r²SCAN+rVV10 run on Ge1 Pd1 Sb1 [No. 198] finished: V/N = 20.5 Å³/atom
DFT (r2SCAN) run on WC-type hafnium monosulfide finished: V/N = 17.1 Å³/atom
r²SCAN+rVV10 run on Cd2 Hg1 S1 Se2 [No. 44] finished: V/N = 27.4 Å³/atom
DFT (r2SCAN) run on Ga2 Pd5 Y1 [No. 139] finished: V/N = 15.8 Å³/atom
DFT (r2SCAN) run on C2 Co1 Ta4 [No. 164] finished: V/N = 13.6 Å³/atom
DFT (r2SCAN) run on pyrochroite manganous hydroxide finished: V/N = 8.9 Å³/atom [observed: volume = 8.20 Å³/atom (300 K, diffraction)]
hybrid DFT (HSE06) run on LiZnP [F-43m] finished: V/N = 15.7 Å³/atom [observed: volume = 16.08 Å³/atom (diffraction)]
DFT (r2SCAN) run on tetragonal Mo5Si3 [I4/mcm] finished: V/N = 14.2 Å³/atom [observed: volume = 14.17 Å³/atom (diffraction)]
DFT (r2SCAN) run on kappa-phase Hf9Mo4Ge finished: V/N = 20.1 Å³/atom
DFT (r2SCAN) run on CaScBi [P4/nmm] finished: V/N = 28.8 Å³/atom
r²SCAN+rVV10 run on Hf1 Rb2 Se3 [No. 15] finished: V/N = 33.5 Å³/atom
DFT (r2SCAN) run on HfAu9 [C2/m] finished: V/N = 17.8 Å³/atom
DFT (r2SCAN) run on Na2Mo2O7 [P-1] finished: V/N = 13.1 Å³/atom
DFT-PBEsol run on Ba16 Hf7 O32 Ru1 [No. 123] finished: V/N = 16.2 Å³/atom
r²SCAN+U run on As4 Co1 Li2 O20 Ti4 [No. 1] finished: V/N = 11.9 Å³/atom
r²SCAN+rVV10 run on Ag1 K1 Nd2 S4 [No. 63] finished: V/N = 25.4 Å³/atom
r²SCAN+U run on Cr5 O14 Sr5 [No. 166] finished: V/N = 12.6 Å³/atom
r²SCAN+rVV10 run on Cl8 In2 Mg3 [No. 12] finished: V/N = 26.9 Å³/atom
r²SCAN+rVV10 run on In2 Sn1 Te1 [No. 129] finished: V/N = 29.6 Å³/atom
DFT (r2SCAN) run on Dy1 Ga4 Nb2 [No. 139] finished: V/N = 17.9 Å³/atom
DFT (r2SCAN) run on In3 Ni2 [No. 164] finished: V/N = 17.6 Å³/atom [observed: volume = 17.65 Å³/atom (diffraction)]
DFT (r2SCAN) run on Hf2NbPb [P42/mmc] finished: V/N = 21.1 Å³/atom
DFT (r2SCAN) run on Ag2 Hg1 Se4 Si1 [No. 121] finished: V/N = 25.9 Å³/atom
r²SCANh run on Bi11Sc12AsO48 [C2] finished: V/N = 12.3 Å³/atom
r²SCAN0 run on Ca11 O16 Sr4 V1 [No. 139] finished: V/N = 14.3 Å³/atom
vdW-DF3-opt2 run on Br2 O1 Y2 [No. 12] finished: V/N = 25.2 Å³/atom
r²SCAN+rVV10 run on Gd1 I6 Na3 [No. 14] finished: V/N = 36.5 Å³/atom
r²SCAN+rVV10 run on Tl2Ni3S4 [Fmmm] finished: V/N = 19.9 Å³/atom
r²SCAN+rVV10 run on C18 F16 [No. 2] finished: V/N = 11.8 Å³/atom [observed: volume = 13.07 Å³/atom (293 K, diffraction)]
r²SCAN+rVV10 run on Ho4 In3 [No. 139] finished: V/N = 26.3 Å³/atom
DFT (r2SCAN) run on melilite-type Ba2ZnGe2O7 finished: V/N = 16.2 Å³/atom
DFT (r2SCAN) run on Cu2 Hg1 Se3 Sn1 Te1 [No. 8] finished: V/N = 26.0 Å³/atom